{"formula": "ordered Cd0.5Hg0.5S", "sg": "Cm, no. 8", "xc": "optB88-vdW", "calculated bandgap energy [eV]": 0.2}
{"formula": "HfTiS3Se", "sg": "Pm", "case": "+1.5% biaxial strain in the (100) plane", "xc": "HSE06+D3", "calculated bandgap energy [eV]": 1.0}
{"formula": "InAl3As2P2", "sg": "P3m1, no. 156", "case": "-0.5% axial strain in the [11-20] direction", "xc": "GGA-PBEsol", "calculated bandgap energy [eV]": 1.4}
{"formula": "NiAgGe2", "sg": "P21/m", "xc": "HSE", "calculated bandgap energy [eV]": 0.0}
{"formula": "Cd2Ga2Sn3", "sg": "P1, no. 1", "xc": "r²SCAN", "calculated bandgap energy [eV]": 0.0}
{"formula": "Ni3Cu5", "sg": "P4mm, no. 99", "case": "+1% axial strain in the [110] direction", "xc": "GGA-PBEsol", "calculated bandgap energy [eV]": 0.0}
{"formula": "Pb5SnZnSe7", "sg": "R3m, no. 160", "xc": "OFR2", "calculated bandgap energy [eV]": 0.4}
{"formula": "Hf4NbWN6", "sg": "Amm2, no. 38", "xc": "HSE", "calculated bandgap energy [eV]": 0.0}
{"formula": "CCl3F3Ge", "sg": "C2/m", "case": "+2% uniaxial strain along [100]", "xc": "DD-r²SCANH", "calculated bandgap energy [eV]": 9.3}
{"formula": "Ca2CdO3", "sg": "P-3m1, no. 164", "xc": "evGW0@r²SCAN", "calculated bandgap energy [eV]": 4.3}
{"formula": "Co2Ga2Ge", "sg": "P-3m1, no. 164", "case": "under biaxial strain of -2% in the (0001) plane", "xc": "BLYP", "calculated bandgap energy [eV]": 0.0}
{"formula": "C2H6Cl2SO", "sg": "P21, no. 4", "xc": "GGA-PBEsol", "calculated bandgap energy [eV]": 2.6}
{"formula": "Mn3Pt7", "sg": "C2/m", "case": "-3% uniaxial strain along [010], other dimensions held", "xc": "PBEsol+DMFT", "calculated bandgap energy [eV]": 0.0}
{"formula": "Cu2HgSnS4", "sg": "I-42m, no. 121", "case": "under biaxial strain of -3% in the (001) plane, other dimensions fixed", "xc": "HSE", "calculated bandgap energy [eV]": 0.9, "lab value": "unstrained Cu2HgSnS4 (I-42m): optical gap = 0.9 eV (at an unstated temperature)"}
{"formula": "ZrRhAl5", "sg": "P4/mmm, no. 123", "case": "under biaxial strain of -2.4% in the (100) plane", "xc": "SCAN", "calculated bandgap energy [eV]": 0.0}
{"formula": "TiVGe", "sg": "P-62m", "case": "on the lattice of TiCoGe", "xc": "GGA-PBEsol", "calculated bandgap energy [eV]": 0.0}
{"formula": "UGa", "sg": "P-6m2", "xc": "LDA (VWN)", "calculated bandgap energy [eV]": 0.0}
{"formula": "Mn2OsSi", "sg": "F-43m, no. 216", "case": "in the unit cell of Mn2FeSi", "xc": "GGA-PBEsol", "calculated bandgap energy [eV]": 0.0}
{"formula": "MnZnF4", "sg": "Pnc2, no. 30", "xc": "r²SCAN+rVV10", "remark": "not the ground state", "calculated bandgap energy [eV]": 1.8}
{"formula": "Al6PAs5", "sg": "R3, no. 146", "case": "in the unit cell of Ga6PAs5", "xc": "HSE", "calculated bandgap energy [eV]": 2.5}
{"formula": "PtTeSe4", "sg": "C2/m, no. 12", "xc": "SCAN+rVV10", "calculated bandgap energy [eV]": 0.2}
{"formula": "beta-KrF2", "sg": "P42/mnm, no. 136", "case": "4 GPa", "xc": "HSE06+D3", "calculated bandgap energy [eV]": 4.9}
{"formula": "Ir4AgCu", "sg": "Amm2, no. 38", "case": "-1.2% axial strain in the [010] direction", "xc": "r²SCAN", "calculated bandgap energy [eV]": 0.0}
{"formula": "YGeTaO6", "sg": "P-31c", "xc": "rSCAN", "calculated bandgap energy [eV]": 4.2}
{"formula": "LuInPbCl6", "sg": "P312, no. 149", "xc": "r²SCAN", "calculated bandgap energy [eV]": 4.0}
{"formula": "Ti4SnSe6Te4", "sg": "P3m1", "xc": "r²SCAN+rVV10", "calculated bandgap energy [eV]": 0.0}
{"formula": "ScTiRu6B", "sg": "P4/nmm, no. 129", "xc": "LAK", "calculated bandgap energy [eV]": 0.0}
{"formula": "V2RhNi8", "sg": "C2/m", "xc": "HSE", "calculated bandgap energy [eV]": 0.0}
{"formula": "ordered PbS0.25Te0.75", "sg": "P4/mmm, no. 123", "case": "-1% axial strain in the [001] direction", "xc": "WC", "calculated bandgap energy [eV]": 0.2}
{"formula": "GaIn2AlN4", "sg": "P4/mmm, no. 123", "xc": "HSE", "remark": "doubtful", "calculated bandgap energy [eV]": 0.3}
{"formula": "TaRh3", "sg": "P63/mmc, no. 194", "case": "in the unit cell of TaCo3", "xc": "HSE", "calculated bandgap energy [eV]": 0.0}
{"formula": "Heusler MnFe2Si", "xc": "HSE", "calculated bandgap energy [eV]": 0.0}